DFT results

Calculations on WMoS2Se2 (P3m1) (-3.6% biaxial strain in the (0001) plane) with PBE+D3(BJ) yield a volume of 17.4 Å³ per atom.
With PBE, we obtain for TaAl3 (P4/mmm) a volume of 16.8 Å³ per atom. Experimentally, TaAl3 (I4/mmm) has a volume of 15.75 Å³/atom (293 K, diffraction).
With PBE, we obtain for FeDy₂Si₂ (C2/m) a volume of 18.9 Å³ per atom.
Calculations on BiAgO₂ (R3̄m) with PET-MAD-S 1.6+D3(BJ) (machine-learned potential) yield a volume of 18.2 Å³ per atom.
With PBE, we obtain for InCu₄Co (Cmc2₁) a volume of 13.6 Å³ per atom.
With PBE, we obtain for Al₂RhRu₃Ti₂ (P4/mmm) (under biaxial strain of +2% in the (001) plane) a volume of 14.6 Å³ per atom.
With PBE+D3(BJ), we obtain for KNbCl6 (F-43m) (+2.4% biaxial strain in the (001) plane) a volume of 29.8 Å³ per atom.
With PBEsol, we obtain for Pt4Pd (C2/m) (-0.5% biaxial strain in the (001) plane) a volume of 14.9 Å³ per atom.
With r2SCAN+rVV10, we obtain for W₂Se₃S (Cm) (under biaxial strain of +2.4% in the (001) plane) a volume of 20.8 Å³ per atom.
With MACE-MPA-0 (machine-learned potential), we obtain for B6O (R-3m) a volume of 7.2 Å³ per atom. In experiments on it, the volume is 7.34 Å³/atom (diffraction).
With PET-OMAD-S (machine-learned potential), we obtain for TiMoN (P21/c) a volume of 11.9 Å³ per atom.
With LDA, we obtain for cubic aluminium antimonide a volume of 28.4 Å³ per atom. When AlSb (F-43m) is measured, the volume is 28.86 Å³/atom (diffraction).
Calculations on Al₂Cu₃Ag₃ (Pm) with PBE yield a volume of 14.9 Å³ per atom.
Calculations on C₂Ge₅Si₅ (Pm) with MACE-MPA-0 (machine-learned potential) yield a volume of 17.9 Å³ per atom.
Calculations on CdZnO2 (Cm) (-3% biaxial strain in the (001) plane) with PBEsol yield a volume of 13.4 Å³ per atom.
With PET-OMat-S (machine-learned potential), we obtain for NbInO₂Te₂ (P2₁) (uniaxial [001] strain of -1%) a volume of 22.8 Å³ per atom.